First-principles data

Task: estimate the MEAM (force field) result for C14 CaMg2.
Answer: V/N 27.2 Å^3/atom
As measured, it has a volume of 28.74 Å³/atom (293 K, diffraction).